First-principles data

Compound, Symmetry, Functional, Volume [Å³/atom], experiment
rhombohedral Ga₂PSb, R3m, PBE+D3(BJ), 24.3, -
tetragonal ZrTiN₂, P4/mmm, r²SCAN, 11.0, -
orthorhombic AgLiTa₂S₆, Cmmm, PBEsol, 19.4, -
fcc palladium, -, WC, 14.6, volume = 14.71 Å³/atom (diffraction)